Computed values

compound  symmetry  case  functional  remark  result  measured
Ti3B2O  C2/m  -  r²SCAN  -  computed energy gap 0.00 eV  -
GaAl3P3Bi  R3m, no. 160  -  r²SCAN  -  me* 0.25 m0  -
scandium gallium aluminum oxide (ScGaAl2O6)  P-3m1, no. 164  -  GW (G₀W₀@PBE)  -  computed min. direct gap 5.474 eV  -
hafnium cobalt silicide (HfCoSi)  Pnma, no. 62  (001) biaxial strain, ε = -1.2%  PET-OMat-S (machine-learned potential)  -  strain-induced change in total energy 3.666 meV/atom; mean in-plane normal stress in the tension-positive convention -3.386 GPa  -
W5Al2CN2  R-3m  -  r²SCAN  -  E_form 0.01 eV/atom  -
In5BP4Sb2  Pm, no. 6  -  HSE  doubtful: it includes the strain energy of another functional's geometry  E_form -0.14 eV/atom  -
Au3PO4  P-43m, no. 215  -  MACE-MPA-0 (machine-learned potential)  -  volume per atom 15.0 Å^3/atom  -
neptunium(III) bromide  P63/m, no. 176  (0001) biaxial strain, ε = +0.8%  r²SCAN  -  volume per atom 30.6 Å^3/atom  unstrained NpBr3 (P63/m): volume 29.73 Å³/atom (diffraction)
Ta-Ir compound TaIr2  Fd-3m, no. 227  -  r²SCAN  -  computed energy gap 0.00 eV  -
scandium hafnium nitride (ScHfN)  P-6m2, no. 187  P = 10 GPa  r²SCAN  -  change in cell volume -6.215 %  -
Ga3B2Sb5  I-4m2  -  HSE  doubtful: it includes the strain energy of another functional's geometry  E_form 0.12 eV/atom  -
LiBa4Nb3O12  Im-3m  -  HSE  -  computed min. direct gap 4.177 eV; median optical transition energy 9.817 eV  -
ordered Ag2Si0.5Ge0.5S3  Cm, no. 8  -  PBEsol+D3(BJ)  -  computed min. direct gap 1.077 eV  -
SnSeO  P31, no. 144  -  DFT-LDA  -  computed energy gap 1.05 eV  -
sodium gold carbide (NaAuC2)  P4/mmm, no. 123  (001) biaxial strain, ε = +2%  PET-MAD-S 1.6 (machine-learned potential)  -  volume per atom 18.7 Å^3/atom  -
ordered Hf0.5Ti0.5MoSi2  Pmm2, no. 25  P = 1.5 GPa  PET-OMat-S (machine-learned potential)  -  volume per atom 15.4 Å^3/atom  -